Computed values

Y2ZnP2Br2 [R3m] by HSE06@PBE => calculated VBM–CBM gap 0.89 eV
SnSSe [R3m], +1.6% uniaxial strain along [1-100] by PBE0@PBE => calculated VBM–CBM gap 1.82 eV [experiment: SnSSe (alloy, P-3m1): band gap 1.59 eV (nanostructure, diffuse reflectance)]
Mg2Ge2N3Cl3 [R3] by HSE06@PBE => calculated VBM–CBM gap 2.95 eV
ordered Ba0.75Ca0.25 [P63/mmc] by LDA => calculated VBM–CBM gap 0.00 eV